Within LDA, tetragonal ordered Hf0.25Ti0.75Se2 [P-4m2] (1 GPa) is found to have a volume of 20.4 Å3/atom.
PbHgS2 [P-4m2] was studied in r2SCAN, where its volume equals 30.6 Å3/atom.
SiGe [Pmma] was studied in GW (G0W0 from PBEsol), where its calculated VBM–CBM gap equals 0.82 eV. Measurements on Si0.5Ge0.5 (alloy, amorphous) find an optical gap of 1.43 eV (film, hydrogenated a-Si,Ge:H, about 50 at.% Ge, magnetron sputtered, Tauc plot).
orthorhombic titania [Pnma] was studied in PBEsol, where its ρ_calc equals 2.664 g/cm^3, its average nearest-neighbor distance equals 1.827 Å, its lattice parameter a equals 5.934 Å, its b lattice parameter equals 3.731 Å, its cell parameter along the c axis equals 8.992 Å and its minimum pair distance r_min around Ti sites equals 1.773 Å. In the lab, TiO2 (rutile, P42/mnm) shows a density of 4.26 g/cm³ (white pigment).
Within WC, orthorhombic TiTaGe2 [Pmm2] is found to have an electronic density of states near the Fermi level (within about 0.2 eV) of 0.472 states/eV per atom and an average Fermi velocity of 5.797 10⁵ m/s.
Within PBE+U, RbCoInF6 [Imma] is found to have a net magnetization of 0.00 μB/atom.
orthorhombic Sr2OI2 [Ibam] ((100) plane strained biaxially by -0.5%) was studied in MACE-MPA-0 (machine-learned potential), where its E(ε) − E(0) equals 0.190 meV per atom and its half-trace of the in-plane stress tensor (compression negative) equals -0.183 GPa.
orthorhombic NbWSi4 [Amm2] was studied in PBE, where its volume equals 14.5 Å3/atom.
rhombohedral BiRuTi2O6 [R3] was studied in PBEsol, where its volume equals 11.3 Å3/atom.
wurtzite aluminum arsenide (uniaxially strained by +1.5% along [1-100]) was studied in GFN1-xTB (tight binding), where its lowest zone-centre optic mode frequency (negative when imaginary) equals 37.59 cm^-1.
Sr2Pd2In [C2/c] (-0.8% uniaxial strain along [001]) was studied in PET-OMat-S (machine-learned potential), where its volume equals 26.3 Å3/atom. Measurements on unstrained Sr2Pd2In (C2/c) find a volume of 25.54 Å³/atom (diffraction).
rhombohedral ordered AlTe0.5Se0.5 [R3m] was studied in GW (G0W0 from PBE), where its calculated smallest direct gap equals 2.246 eV.
hexagonal iron(II) telluride [P63/mmc] (uniaxially strained by -0.5% along [0001]) was studied in PBEsol, where its net magnetization equals 0.75 μB/atom.
monoclinic Sn4S2SeTe [Pm] was studied in revTPSS, where its calculated VBM–CBM gap equals 0.37 eV.
Within PBE+U, orthorhombic Tb8Gd4Co5Bi [Immm] is found to have a volume of 25.2 Å3/atom.
Within PBE+D3(BJ), SnReS3Se [P3m1] is found to have an E_form of -0.19 eV per atom.